DFT results

Hf3TaS2Se6 (P2/m, no. 10) by r2SCAN+D3(BJ) => mean atomic volume 24 Å³ per atom
Cu2NiIn (Cmcm, no. 63) by DFT (r2SCAN) => mean atomic volume 13 Å³ per atom
La3NPSb (P2_1/m, no. 11) by DFT-PBEsol => mean atomic volume 29 Å³ per atom
GaSiO3 (P-31m, no. 162) by DFT-PBEsol => mean atomic volume 11 Å³ per atom
BaPd2Ge (R-3m, no. 166) by DFT (r2SCAN) => mean atomic volume 24 Å³ per atom
TaCrFe2Ir12 (Pmm2, no. 25) by PET-OMat-S (machine-learned potential) (remark: not the ground state) => mean atomic volume 14 Å³ per atom
MgCdZnS3 (Imm2, no. 44) by PET-OMat-S+D3(BJ) (machine-learned potential) => mean atomic volume 22 Å³ per atom
Mg2Sc2Co (I4/mmm) by SevenNet-l3i5 (machine-learned potential) => mean atomic volume 20 Å³ per atom
BaCaSb (P4/nmm, no. 129) by DFT-PBEsol => mean atomic volume 36 Å³ per atom
HfTiNbTe6 (Cm, no. 8) by optB88-vdW => mean atomic volume 30 Å³ per atom
InGaP2 (R-3m, no. 166) by hybrid DFT (HSE06) => mean atomic volume 23 Å³ per atom
MnNiSn4 (I422) by DFT (r2SCAN) => mean atomic volume 20 Å³ per atom
Pd2In2Ga (Cm) by DFT-PBEsol => mean atomic volume 19 Å³ per atom
Co3NiIn12 (Amm2, no. 38) by DFT-PBEsol => mean atomic volume 20 Å³ per atom
TiP4 (Cmmm) by DFT (r2SCAN) => mean atomic volume 16 Å³ per atom
Pb3SnTe3S (Cm, no. 8) by DFT-PBEsol => mean atomic volume 31 Å³ per atom
Ca2IrRhGa (C2, no. 5) by PET-MAD-S 1.6 (machine-learned potential) => mean atomic volume 20 Å³ per atom
K2SnBr4 (C2/m, no. 12) by hybrid DFT (HSE06) => mean atomic volume 36 Å³ per atom
Y3AgPd2Si2Ge (Amm2, no. 38) by DFT (r2SCAN) => mean atomic volume 19 Å³ per atom
cubic zirconium mononitride by DFT-PBEsol => mean atomic volume 12 Å³ per atom [measured: volume = 11.99 Å³/atom (diffraction)]
ZrTa3W8 (P3m1, no. 156) by PET-OMat-S (machine-learned potential) => mean atomic volume 18 Å³ per atom
Rb4OBr2 (I4/mmm, no. 139) by hybrid DFT (HSE06) => mean atomic volume 37 Å³ per atom [measured: volume = 36.52 Å³/atom (diffraction)]
Pt4Au (C2/m, no. 12) by TM => mean atomic volume 15 Å³ per atom
ZrCoGe (P4/nmm, no. 129) by MACE-MPA-0 (machine-learned potential) => mean atomic volume 16 Å³ per atom